First-principles data

HSE06+D3(BJ) run on C14H12O8S4 (P-1), -0.5% uniaxial strain along [001] finished: theoretical minimum direct band gap = 1.616 eV, directionally averaged hole effective mass (harmonic mean) = 2.161 m_0
DFT-HSE06 run on InGa₅Al₂P₂As₆ (No. 42) finished: theoretical minimum direct band gap = 1.639 eV
DFT-r2SCAN run on K2NiF4-type Ca₂GeO₄ (No. 139), -1.5% biaxial strain parallel to (001) finished: theoretical minimum direct band gap = 4.601 eV
evGW@r²SCAN run on HfO₂ (No. 60), uniaxial [001] strain of -0.75% finished: theoretical minimum direct band gap = 7.385 eV [lab value: unstrained HfO2 (phase not stated): smallest direct gap 5.9 eV]
HSE12s run on BaAl2S4 (I422) finished: theoretical minimum direct band gap = 4.947 eV [lab value: BaAl2S4 (cubic, Pa-3): band gap 4.1 eV]
DFT-HSE06 run on Na₃PSe₄ (No. 31) finished: theoretical minimum direct band gap = 2.978 eV
DFT-r2SCAN run on As₂Se₃ (No. 12), uniaxial [010] strain of +2% finished: theoretical minimum direct band gap = 0.722 eV [lab value: unstrained As2Se3 (phase not stated): smallest direct gap 2.0 eV (single crystal, 300 K, optical absorption)]
SOGGA run on C₃Cl₆ (No. 2) finished: theoretical minimum direct band gap = 3.262 eV
PBE0 run on Hg₆S₂SeTe₃ (No. 156) (remark: doubtful: the run may have ended in a false, metastable or unconverged electronic or spin state) finished: theoretical minimum direct band gap = 0.593 eV
DFT-HSE06 run on TaNbO₅ (No. 6), +1.6% biaxial strain parallel to (001) finished: theoretical minimum direct band gap = 3.392 eV
DFT-r2SCAN run on cubic BaZrO₃ (No. 221), -2% biaxial strain parallel to (110) finished: theoretical minimum direct band gap = 3.837 eV [lab value: unstrained BaZrO3 (cubic perovskite, Pm-3m): smallest direct gap 4.86 eV (UV-visible transmittance)]
DFT (LDA) run on Cd₄SnSe₅ (No. 82), using the Cd₄ZnSe₅ cell parameters finished: theoretical minimum direct band gap = 1.452 eV
HSEsol run on CsNa₂As (No. 225) finished: theoretical minimum direct band gap = 1.271 eV, directionally averaged hole effective mass (harmonic mean) = 0.264 m_0
DFT-HSE06 run on BiSbSe₃ (No. 9) finished: theoretical minimum direct band gap = 1.191 eV
DFT-HSE06 run on Rb₂TeCl₄I₂ (No. 87) finished: theoretical minimum direct band gap = 2.952 eV, directionally averaged hole effective mass (harmonic mean) = 1.750 m_0
B1WC run on ordered Si₀.₅Sn₀.₅ (No. 156), -1.5% biaxial strain parallel to (0001) finished: theoretical minimum direct band gap = 1.429 eV
DFT-HSE06 run on LiAgAl2Sn2Se8 (Imm2), +1% uniaxial strain along [001] finished: theoretical minimum direct band gap = 0.895 eV, optical transition energy (median) = 5.350 eV
HSE06@PBE run on LiCaH₃ (No. 221) finished: theoretical minimum direct band gap = 3.779 eV
DFT-HSE06 run on Ca2LaAuTe4 (P2/m) finished: theoretical minimum direct band gap = 0.927 eV
GW (G₀W₀@r²SCAN) run on PtSe5SF2 (P1), on the lattice of NiSe5SF2 finished: theoretical minimum direct band gap = 2.362 eV
evGW@r²SCAN run on C5H3I2N (Fmm2) finished: theoretical minimum direct band gap = 6.237 eV
DFT-r2SCAN run on Sr₈SnPbO₁₂ (No. 148), uniaxial [112̄0] strain of -1% finished: theoretical minimum direct band gap = 2.919 eV
rev-vdW-DF2 run on SnI₄ (No. 121) finished: theoretical minimum direct band gap = 1.439 eV [lab value: SnI4 (Pa-3): optical gap 2.6 eV (film, UV-vis absorption)]
DFT-HSE06 run on Ga2AlB2As5 (Cm), +1% biaxial strain in the (010) plane, other dimensions held finished: theoretical minimum direct band gap = 1.181 eV